| Crystal | Space group | Method | Mean atomic volume [Å3/atom] | experimental value |
|---|---|---|---|---|
| alpha-Fe2O3 | - | BEEF-vdW | 10.3 | volume 10.06 Å³/atom (diffraction) |
| orthorhombic CdSb | No. 61 | BLYP | 33.1 | volume 28.46 Å³/atom (diffraction) |
| rock-salt LiBr | Fm-3m | PBEsol, at 300 K with vibrations, on the crystal relaxed again in that | 20.8 | volume 20.81 Å³/atom (diffraction) |
| orthorhombic Ba2GdInSe5 | No. 36 | HSEsol | 29.3 | volume 29.57 Å³/atom (153 K, diffraction) |
| monoclinic Te3Tl2 | No. 9 | optB86b-vdW | 34.7 | volume 32.91 Å³/atom (diffraction) |
| L12 FePt3 | - | r2SCAN0 | 14.6 | volume 14.42 Å³/atom (diffraction) |
| NaCl-type BrK | - | PBE+D3 | 35.4 | volume 35.69 Å³/atom (diffraction) |
| orthorhombic PtSi | Pnma | BLYP | 16.5 | volume 14.95 Å³/atom (diffraction) |
| Tb3Fe5O12 | Ia-3d | optB88-vdW | 11.9 | volume 12.02 Å³/atom (diffraction) |
| AgTaO3 | R3c | LAK | 12.5 | volume 12.10 Å³/atom (diffraction) |
| cubic OU | No. 225 | PBE+D3 | 14.0 | volume 14.89 Å³/atom (diffraction) |
| SrIn2As2 | P63/mmc | revPBE+D3 | 27.9 | - |